magnesium metagermanate (P2_1/m) | rev-vdW-DF2 (remark: doubtful) | energy relative to the R-3 structure: 61.98 meV/atom
Ti2Rh (I4/mmm), ε_biax = -2.4% in the (001) plane | SG4 | volume: 15 Å³ per atom
GaAl3PN3 (Pm) | PBEsol | transverse speed of sound in a polycrystal: 4.760 km/s | elastic Debye temperature: 678.0 K
Al6PSb5 (P3m1) | LDA | volume: 27 Å³ per atom
YSc2AlInN5 (Cm) | PBEsol | volume: 12 Å³ per atom
Co3Pt6CuNi2 (C2/m) | MACE-MPA-0 (machine-learned potential) | volume: 14 Å³ per atom
AlB4N3P2 (Cm) | r2SCAN (remark: without LO-TO splitting) | top optical phonon: 1278 cm⁻¹
NaCdPSe4 (I-4), cell parameters taken from NaCdPS4 | vdW-DF3-opt2 | theoretical band gap: 1.6 eV
CaRuGa2 (P4/mmm) | PBEsol | bulk modulus: 95 GPa
ordered Zn0.25Cd0.75S0.25Se0.5Te0.25 (Cm), +3% [010] uniaxial strain, lateral dimensions fixed | HSE06 | theoretical band gap: 1.4 eV
Lu4N2TeSSe (Cm) | PET-MAD-S 1.6 (machine-learned potential) | elastic Debye temperature: 267.4 K
1T-HfSe2 (P-3m1), +0.8% uniaxial strain along [1-100] | rVV10 (remark: without LO-TO splitting) | top optical phonon: 205 cm⁻¹
ordered Na0.5Li1.5BeS2 (Cm), P = 8 GPa | PET-OMAD-S (machine-learned potential) | lowest optical phonon at the zone centre (negative if imaginary): 147.5 cm⁻¹
SnSeTe (P6_3mc) | r2SCAN+rVV10 (remark: without LO-TO splitting) | top optical phonon: 214 cm⁻¹
CaMgSb (I4/mmm) | r2SCAN (remark: without LO-TO splitting) | top optical phonon: 248 cm⁻¹
ordered BaZr0.5Ti0.5N2 (P4mm) | r2SCAN | hole mass (harmonic mean over directions): 0.563 m_e
MnCu2Al (Fm-3m), on the lattice of MnNi2Al | PBEsol+DMFT | largest lasting moment of a d shell in the paramagnet: 3.138 μB | largest instantaneous moment of a d shell: 3.352 μB
Hf4NiAl (I422) | rVV10 | energy of formation: -0.3 eV per atom
In3SeS (P2/m) | vdW-DF3-opt2 | volume: 26 Å³ per atom
PbSn3Se3S (Amm2) | r2SCAN (remark: doubtful: the cell and its end members may not have kept one structure) | energy of mixing from PbSn3Se4 and PbSn3S4 in the Cmmm structure: 0.089 meV/atom
ordered PbS0.6Se0.4 (R-3m), uniaxial strain ∥ [0001]: -4.5% | CAM-B3LYP | volume: 28 Å³ per atom
lithia (P4_2/mnm), -3.6% (110) biaxial strain, out-of-plane dimension fixed | PBEsol (remark: without LO-TO splitting) | top optical phonon: 775 cm⁻¹ [experiment: unstrained Li2O (antifluorite, Fm-3m): highest zone-centre phonon 520 cm⁻¹ (powder, Raman spectroscopy)]
Ta2Cr3Mn (R-3m) | PBEsol | elastic constant C33: 405.0 GPa | elastic constant C44: 71.64 GPa | Poisson's ratio (Hill average): 0.366 | longitudinal speed of sound in a polycrystal: 5.555 km/s | transverse speed of sound in a polycrystal: 2.553 km/s | elastic Debye temperature: 362.0 K
SrCr2C2 (I4/mmm) | vdW-DF-cx | density of states within about 0.2 eV of the Fermi level: 0.884 states/eV per atom | spin polarisation near the Fermi level: -3.49 % | largest spin moment on one atom: 0.177 μB
ZnAlGaSe2STe (P1) | r2SCAN | volume: 25 Å³ per atom
Mn2CoPt9 (P-3m1) | PBEsol (remark: not the ground state) | elastic constant C13: 166.0 GPa | elastic constant C33: 421.9 GPa | elastic constant C44: 90.21 GPa | largest spin moment on one atom: 3.745 μB | Poisson's ratio (Hill average): 0.320 | longitudinal speed of sound in a polycrystal: 4.611 km/s
TiZr3Cu2 (P4mm) | PBEsol | density of states within about 0.4 eV of the Fermi level: 0.785 states/eV per atom | highest zone-centre vibration of the computed cell: 257.3 cm⁻¹
LiGeNO (R3m) | RPA@r2SCAN | energy of formation: -1.3 eV per atom
HfZr2SiO8 (I-42m), P = 20 GPa | r2SCAN | theoretical smallest direct gap: 5.180 eV
Na2YScS4 (P-3m1) | evGW@r2SCAN | theoretical band gap: 4.2 eV
Ag4TiGeS6 (P1) | LDA (remark: doubtful) | hole mass (harmonic mean over directions): 2.256 m_e
Hf2TiS6 (P-3m1), ε_biax = +1% in the (0001) plane | MACE-MPA-0+D3(BJ) (machine-learned potential) | volume: 21 Å³ per atom